Computed values

CHGNet 0.3.0 (machine-learned potential) run on 14H-SiC, at 2.5 GPa finished: V/N = 10.4 Å^3/atom; vs lab value: SiC (P3m1) at ambient pressure: volume 10.35 Å³/atom (diffraction)
LDA run on PdZn [R-3m] finished: V/N = 13.8 Å^3/atom; vs lab value: PdZn (P4/mmm): volume 14.06 Å³/atom (diffraction)
EAM (force field) run on PdNi₆Al [P4/mmm], +1.6% biaxial strain in the (001) plane finished: V/N = 12.2 Å^3/atom
PBEsol run on HfZrO₄ [R-3m], at 1.5 GPa finished: V/N = 10.6 Å^3/atom